Simulation summary

Calculations on GeSi3C4 (P-4m2) (+1.5% uniaxial strain along [001]) with HISS yield a calculated direct gap Eg,dir of 2.894 eV.
With HSE, we obtain for Sr3In2As4 (No. 12) a calculated direct gap Eg,dir of 0.984 eV.
With HSE, we obtain for AuCdAlS3 (No. 8) a calculated direct gap Eg,dir of 1.468 eV.
Calculations on HgAsOSe (No. 5) with GGA-PBEsol yield a calculated direct gap Eg,dir of 1.367 eV.
Calculations on Mg2SiO4 (No. 164) (+0.5% (0001) biaxial strain) with evGW0@r2SCAN yield a calculated direct gap Eg,dir of 8.025 eV. As measured, unstrained Mg2SiO4 (Pnma) has an optical gap of 8.4 eV (optical absorption and reflectivity).
With rVV10, we obtain for beta-Y2Si2O7 (No. 12) (+0.75% (100) biaxial strain) a calculated direct gap Eg,dir of 4.558 eV.
With GGA-PBEsol, we obtain for RbMgTlF4 (No. 107) ((001)-plane biaxial strain: +2.4%, cell clamped out of plane) a calculated direct gap Eg,dir of 4.288 eV.
With HSE12s, we obtain for Be2Cd2STe3 (No. 25) a calculated direct gap Eg,dir of 1.931 eV.
Calculations on In2AlGaB2N6 (No. 1) with HSE yield a calculated direct gap Eg,dir of 3.175 eV.
With HSE, we obtain for AgYO2 (No. 194) a calculated direct gap Eg,dir of 3.193 eV.
Calculations on Sc2H2IBr3 (No. 156) with HSE06+D3 yield a calculated direct gap Eg,dir of 3.185 eV.
With r2SCAN+rVV10+SOC, we obtain for Ba2SrWO6 (No. 225) a calculated direct gap Eg,dir of 3.296 eV.
Calculations on MgAl4As4Se (No. 160) (in the unit cell of CdAl4As4Se) with LDA yield a calculated direct gap Eg,dir of 1.546 eV.
Calculations on ordered Mg0.5Zn0.5O (No. 115) with TASK yield a calculated direct gap Eg,dir of 3.581 eV. In the lab, Mg0.5Zn0.5O (alloy, P63mc) shows a band gap of 4.5 eV (film).
With B3PW91, we obtain for In3P2Sb (No. 156) (remark: doubtful: the run may have ended in a false, metastable or unconverged electronic or spin state) a calculated direct gap Eg,dir of 0.261 eV.
Calculations on Ag2Ga2STe3 (No. 5) (at 4.5 GPa) with HISS+SOC yield a calculated direct gap Eg,dir of 1.957 eV.
With HSE, we obtain for MgLa2TiO6 (R-3) a calculated direct gap Eg,dir of 5.047 eV.
Calculations on SnHg4Se5 (No. 82) with GGA-PBEsol yield a calculated direct gap Eg,dir of 0.817 eV.
Calculations on Cd3HgSeTe3 (R3m) with HSE yield a calculated direct gap Eg,dir of 0.821 eV.
Calculations on Cu2O (Pn-3m) (+1.5% uniaxial strain along [110]) with HSE yield a calculated direct gap Eg,dir of 2.062 eV. In the lab, unstrained Cu2O (Pn-3m) shows a band gap of 2.02 eV.
Calculations on LaBiIn2O6 (Imm2) with RS-DDH+SOC yield a calculated direct gap Eg,dir of 4.029 eV.
With HSE, we obtain for wurtzite CdSe (P63mc) a calculated direct gap Eg,dir of 1.536 eV. As measured, it has a band gap of 1.7 eV (300 K).
With GGA-PBEsol, we obtain for NaLiZnO2 (No. 156) a calculated direct gap Eg,dir of 1.659 eV.
Calculations on Cd2Hg3STe4 (Cm) (-2.4% uniaxial strain along [010], other dimensions held) with mBJ yield a calculated direct gap Eg,dir of 0.438 eV.